Computed values

P₂TeO₈ in C2/m; r2SCAN+D3(BJ) (remark: doubtful); hole effective mass (harmonic mean over directions): 1.172 mₑ
C₂Cl₄N₃P in Cmcm, +1% (001) biaxial strain; r2SCAN+D3(BJ); hole effective mass (harmonic mean over directions): 1.984 mₑ; E_strained − E_unstrained: 0.365 meV per atom; mean in-plane stress σ∥ (positive = tensile): 0.298 GPa
chalcopyrite CuGaTe₂, +3% strain along the [100] axis, no transverse cell relaxation; optB88-vdW (remark: doubtful: the gap is so narrow that the bands may be inverted); hole effective mass (harmonic mean over directions): 0.071 mₑ [measured: CuGaTe2 (I-42d): hole mass = 0.65 m_e (powder, doped, 300 K, density-of-states mass from measured Seebeck and Hall data)]
In₄GaScSb₆ in Pmm2; v2-sregTM; hole effective mass (harmonic mean over directions): 0.207 mₑ
SiO₂ in P2₁, applied [100]–[010] shear of +4.5%; r2SCAN+D3(BJ); hole effective mass (harmonic mean over directions): 2.867 mₑ; E_strained − E_unstrained: 2.541 meV per atom; τ: 1.215 GPa
GaInO₃ in P2/m; DFT (r2SCAN) (remark: doubtful); hole effective mass (harmonic mean over directions): 2.066 mₑ
SrLaScO₄ in I4mm; DFT (PBEsol) (remark: doubtful: two programs disagree under PBEsol); hole effective mass (harmonic mean over directions): 1.707 mₑ
C₆H₁₄P₄O₄Te₂ in P-1; r2SCAN+D3(BJ); hole effective mass (harmonic mean over directions): 2.017 mₑ
ZnCN₂ in P6₃/mmc; TASK (remark: doubtful); hole effective mass (harmonic mean over directions): 1.037 mₑ
Ba₃HfMn₂O₉ in P-3m1; DFT (PBEsol); hole effective mass (harmonic mean over directions): 2.303 mₑ; largest atomic spin magnetic moment: 2.544 μB
P4SO6 in P21/c, at 3 GPa; r2SCAN+D3(BJ); hole effective mass (harmonic mean over directions): 0.678 mₑ
InAlS₂ in Pnma; rev-vdW-DF2; hole effective mass (harmonic mean over directions): 0.514 mₑ; total-energy difference E − E_I4/mcm: 93.60 meV per atom
C₂H₆Zn in P2₁/c; DFT (LDA) (remark: doubtful); hole effective mass (harmonic mean over directions): 2.034 mₑ
CH₄N₂Se in Pnma, using the CH₄N₂S cell parameters; HSE06+D3 (remark: doubtful); hole effective mass (harmonic mean over directions): 1.009 mₑ
BiNS₂Cl₆ in Immm; r2SCAN+D3(BJ); hole effective mass (harmonic mean over directions): 1.330 mₑ
Ca₂SnO₄ in Pbam, under biaxial strain of +3% in the (010) plane, other dimensions fixed; DFT (PBEsol) (remark: doubtful); hole effective mass (harmonic mean over directions): 1.971 mₑ